compound, symmetry, system, theory, V/N [Å^3/atom], measured
orthorhombic Al8 Co1 Ir2 Ni1, C222, -, MACE-MPA-0 (machine-learned potential), 15.2, -
orthorhombic Hf1 Si4 Ta3, Pmm2, at 7.5 GPa, PBE, 15.8, -
trigonal Mo1 Se1 Te1, P3m1, "P3m1-ordered, unlike-pair fraction 7%", rev-vdW-DF2, 23.0, -
trigonal Li2 O4 Si1 Sr1, P3_121, at 15 GPa, PET-OMat-S (machine-learned potential), 10.2, -
hexagonal C2 Ge1 Si1, P-6m2, at 8 GPa, PBE+D3(BJ), 12.9, -
cubic Mn1 Te2, Pa-3, -1.5% equibiaxial strain in (110), MACE-MPA-0 (machine-learned potential), 24.3, unstrained Mn1 Te2 (Pa-3): volume 27.89 Å³/atom (diffraction)
HfGeO4, I41/a, -1.5% uniaxial strain along [100], PBE, 10.5, unstrained HfGeO4 (I41/a): volume 10.34 Å³/atom (diffraction)
Si2N2O, Cmc21, +3.6% biaxial strain in the (010) plane, MACE-MPA-0 (machine-learned potential), 12.9, unstrained Si2N2O (Cmc21): volume 11.81 Å³/atom (diffraction)